Computed values

According to HSEsol, AgMgInS3 (space group Cc) has a calculated E_gap of 2.29 eV. According to rev-vdW-DF2, Bi2TeS2 (space group P321) has a volume of 30.2 Å³ per atom. At the r²SCANh level, Ag23SbBAs7S32 (space group Cm) shows a magnetic moment per atom of 0.00 Bohr magnetons per atom. At the r²SCAN+D4 level, ThTe2 (space group Pnma) shows a magnetic moment per atom of 0.00 Bohr magnetons per atom. At the r²SCAN+rVV10 level, the lead hafnium oxide Pb7Hf3O20 (space group Cmmm) shows an E_f of -1.84 eV per atom. According to r2SCAN meta-GGA, La2SbN (space group P21/m) has an E_f of -1.59 eV per atom. At the r²SCAN+rVV10 level, the sodium zinc sulfide Na2Zn5S6 (space group P-4m2) shows a shear modulus of 34 GPa and a Young modulus of 87 GPa. According to r2SCAN meta-GGA, the radium niobium oxide RaNbO3 (space group Pm-3m) has a shear modulus of 101 GPa and a Young modulus of 256 GPa. According to r²SCAN+D4, Bi2Te3 (space group C2/m) has a shear modulus of 12 GPa and a Young modulus of 30 GPa. In experiments on Bi2Te3 (R-3m), the shear modulus is 18 GPa (polycrystal, 300 K, resonant ultrasound) and the Young's modulus is 47 GPa (polycrystal, 300 K, resonant ultrasound). According to r2SCAN meta-GGA, a (101)-oriented surface of Y2SrPO2N3 (space group Fmm2) (remark: may be polar) has a surface energy γ of 1.93 J/m^2. According to the study of adsorption in HSE06+D4 (starting from r²SCAN's structures), the (110) surface of BeSiP2 (space group I-42d) (slab: large) has an energy change on hydrogen adsorption using the HSE06 hybrid functional with Grimme's D4 dispersion of -0.37 eV. According to RPBE, a (100)-oriented surface of zirconium ruthenium aluminum carbide ZrRu6AlC2 (space group Fm-3m) has a RPBE-calculated nitrogen adsorption energy ΔE_N* of -0.75 eV. According to the study of adsorption in HSE06 (starting from r²SCAN's structures), a (201)-oriented surface of zirconium tantalum carbide Zr3TaC4 (space group Cmmm) has a HSE06-calculated hydrogen adsorption energy ΔE_H of -0.35 eV. At the r2SCAN meta-GGA level, Pt16Ni16Ge6Si24BAs (space group P1) shows a compression modulus of 176 GPa. At the RPBE level, the (0001) surface of VNi3 (space group P63/mmc) (slab: large) shows a RPBE-calculated carbon adsorption energy ΔE_C* of 2.48 eV, a RPBE-calculated oxygen adsorption energy ΔE_O* of -0.75 eV and a RPBE adsorption energy of C relative to that of O of 3.24 eV. According to r2SCAN meta-GGA, the zirconium silicide Zr5Si3 (space group I4/mcm) has a magnetic moment per atom of 0.00 Bohr magnetons per atom. At the r2SCAN meta-GGA level, the (210) surface of ReCoP (space group Pnma) shows a surface energy γ of 1.91 J/m^2. According to r2SCAN meta-GGA, a (010)-oriented surface of palladium boride Pd5B (space group P21/c) (remark: on (010), next to Pd) has a r2SCAN H2O(g) dissociative chemisorption barrier of 0.53 eV, a r2SCAN E_act for H2O_ads dissociation of 1.07 eV, a r2SCAN transition-state energy for H2O dissociation of 0.53 eV and a DFT-r2SCAN energy of side-by-side H2O dissociation products of 0.13 eV. At the r²SCANh level, the rubidium chromium telluride RbCrTe2 (space group R-3m) shows a volume of 31.2 Å³ per atom. According to derived from HSE06, and from the study of doping limits (r²SCAN, against HSE06's band edges), In6Mg6Li6Te17Se (space group P1) has an energy difference between the n-type and p-type doping limits of 0.75 eV. At the r²SCAN+rVV10 level, the sodium copper vanadium selenide Na2CuVSe4 (space group C2) shows an E_f of -0.88 eV per atom. At the r2SCAN meta-GGA level, the yttrium gallium molybdenum oxide Y3Ga3Mo2O12 (space group Ia-3d) shows a largest atomic magnetic moment of 1.70 μ_B, a saturation magnetic polarisation J_s of 0.00 T and an E(lowest non-FM order) − E(FM) of -5 meV per magnetic atom. At the HSE06 hybrid DFT level, the chromium iron silicide Cr11FeSi24 (space group C222) shows a calculated E_gap of 0.59 eV. According to r2SCAN meta-GGA, Cu at infinite dilution in scandium hafnium tungsten carbide ScHfW3C5 (space group Pmn21) has a solution energy of Cu of 3.28 eV, a copper solution energy E_sol at saturation of 3.28 eV, a lattice volume change per dissolved copper atom of 8.3 Å³ and a heat of solution at saturation minus that from the element of 0.00 eV.